Computed values

With DFT (r2SCAN), we obtain for AsCsO<sub>3</sub>Sr [#14] a volume of 22 Å³/atom. With DFT (r2SCAN), we obtain for Li2SiSb [P4/mmm] a volume of 18 Å³/atom. With HSEsol, we obtain for CdAlSiAs3 [I-42d] a volume of 23 Å³/atom. With vdW-DF-cx, we obtain for Na<sub>2</sub>PdSe<sub>2</sub> [#36] a volume of 23 Å³/atom. Calculations on (PH<sub>4</sub>)Br·3HF [#146] with r2SCAN+rVV10 yield a volume of 12 Å³/atom. With DFT (r2SCAN), we obtain for B<sub>6</sub>Co<sub>20</sub>Si<sub>3</sub> [#225] a volume of 9 Å³/atom. Calculations on CdRaS<sub>4</sub>Si [#40] with r2SCAN+rVV10 yield a volume of 27 Å³/atom. With DFT (r2SCAN), we obtain for Hg<sub>2</sub>MnTe<sub>3</sub> [#44] a volume of 34 Å³/atom. Calculations on S<sub>2</sub>SnTa [#187] with DFT (r2SCAN) yield a volume of 21 Å³/atom. Measurements on S2SnTa (P63/mmc) find a volume of 20.49 Å³/atom (diffraction). Calculations on AlS3O9Cl3 [P-3] with optB86b-vdW yield a volume of 18 Å³/atom. Calculations on GeMoNb<sub>5</sub>Sb [#25] with DFT (r2SCAN) yield a volume of 17 Å³/atom. Calculations on Cs2BaPbV2O8 [P21] with DFT (r2SCAN) yield a volume of 19 Å³/atom. Calculations on Be<sub>7</sub>Cu<sub>4</sub>Ni [#166] with DFT (r2SCAN) yield a volume of 9 Å³/atom. With r2SCAN+rVV10, we obtain for ZnIn2SnN4 [Pmn21] a volume of 14 Å³/atom. Calculations on Ru<sub>4</sub>Si<sub>3</sub> [#62] with DFT (r2SCAN) yield a volume of 13 Å³/atom. With DFT (r2SCAN), we obtain for CsPbSb [#12] a volume of 43 Å³/atom. Calculations on BaTe<sub>3</sub>Y<sub>2</sub> [#164] with r2SCAN+rVV10 yield a volume of 33 Å³/atom. With rev-vdW-DF2, we obtain for B<sub>2</sub>BiZr<sub>2</sub> [#166] a volume of 16 Å³/atom. Calculations on BiO<sub>2</sub>Sc<sub>2</sub> [#139] with DFT (r2SCAN) yield a volume of 17 Å³/atom. Calculations on As<sub>2</sub>Be<sub>3</sub>SiTe<sub>2</sub> [#122] with r2SCAN+rVV10 yield a volume of 20 Å³/atom. With r2SCAN+rVV10, we obtain for Er<sub>2</sub>GaSi [#26] a volume of 22 Å³/atom. Calculations on delafossite copper scandium oxide [#166] with r2SCANh yield a volume of 13 Å³/atom. Experiment gives it a volume of 12.75 Å³/atom (diffraction). With DFT (r2SCAN), we obtain for silver [#20] a volume of 18 Å³/atom. In experiments on Ag (Fm-3m), the volume is 16.87 Å³/atom (diffraction). With DFT (r2SCAN), we obtain for BeCaGe [#187] a volume of 19 Å³/atom.